Calculations on FeZr6Te2 (P-62m, No. 189) ((0001) biaxial strain, ε = +1.5%) with PBE yield a strain perpendicular to the (0001) plane of -1.104 %. Calculations on Co9Rh2Ir (P-62m, No. 189) with MACE-MPA-0 (machine-learned potential) yield an average volume per atom of 12.0 Å3/atom. With PET-OMAD-S (machine-learned potential), we obtain for rock-salt SnSb (Fm-3m) an isotropic shear modulus μ (Hill approximation) of 27.15 GPa, a Hill Young's modulus EH of 69.89 GPa, a C11 of 126.8 GPa, a C12 of 18.68 GPa, a C44 of 16.45 GPa and a ν_VRH of 0.287. With PBE, we obtain for cubic Laves phase yttrium dialuminide (+1% equibiaxial strain in (001), other strain components zero) a lowest zone-center optical phonon frequency (negative if imaginary) of 150.2 cm-1. Calculations on Te3MoO12 (P4/mmm) with PET-OMat-S (machine-learned potential) yield a lowest zone-center optical phonon frequency (negative if imaginary) of -200.1 cm-1. Calculations on Co2Nb (Fd-3m, No. 227) with PBEsol yield an average volume per atom of 12.2 Å3/atom. Experimentally, it has a volume of 12.95 Å³/atom (diffraction). With LDA, we obtain for TlAsO4 (I-4) (remark: doubtful: it relaxed to a cell whose proportions differ from the given one's by over 8%; without LO-TO splitting) a top zone-centre optical mode of 760 cm-1. With PET-OMAD-S (machine-learned potential), we obtain for HfO2 (C2/m) (+0.8% biaxial strain in the (100) plane) a total energy per atom referenced to zero strain of 1.592 meV atom⁻¹ and an avg. in-plane stress (+ = tension) of 2.202 GPa.